DFT results

At the HSE06 level, Ga4Al2As3Sb3 (P3m1, No. 156) (+3% (0001) biaxial strain, out-of-plane dimension fixed) shows a calculated lowest direct band-gap energy E_dir of 0.151 eV. At the LDA level, Ir7Ni (Fm-3m, No. 225) (remark: doubtful: the smearing may have much effect on the result) shows a total magnetic moment per atom of 0.13 μB/atom. According to LDA, Sr (Im-3m) has a density of states within about 0.2 eV of the Fermi energy of 0.997 states/eV per atom and a ⟨vF⟩ of 3.308 10⁵ m/s. When BaZrO3 (Pm-3m) is measured, the smallest direct gap is 4.89 eV (cubic perovskite, UV-visible transmittance). At the HISS level, cubic perovskite barium zirconium oxide shows a calculated lowest direct band-gap energy E_dir of 5.818 eV. At the SOGGA level, CdIn3Ir4Rh4Al4 (P-43m, No. 215) shows a cell volume per atom of 14.8 Å^3/atom. At the PET-MAD-S 1.6+D3(BJ) (machine-learned potential) level, O3-sodium cobalt oxide shows a cell volume per atom of 9.2 Å^3/atom. According to r2SCAN+rVV10, MgAg2GeSe4 (Ama2, No. 40) has an absorption edge at α = 10 μm⁻¹ of 1.654 eV, a 589 nm reflectivity of 23.71 %, a 589 nm refractive index of 2.750, an optical extinction coefficient at a wavelength of 589 nm of 0.596, a 193 nm refractive index of 2.426 and an optical extinction coefficient at a wavelength of 193 nm of 1.827. At the rev-vdW-DF2 level, GeH8 (I-4m2) (at 1 GPa) shows an electron effective mass m* of 1.23 m_e.